Computed values

ilmenite-type cobalt titanate by rVV10 → Co spin magnetic moment m_s 2.41 μ_B; vs expt.: ordered moment 3.08 μB (ilmenite, for Co, 1.5 K, neutron powder diffraction)
sodium beta-alumina (space group P6₃/mmc, hexagonal) by HSE06 → lattice parameter a 5.590 Å, c 22.569 Å; vs expt.: a = 5.594, c = 22.53 Å (β-alumina, Na2O-rich, 6.2-6.8% Na2O)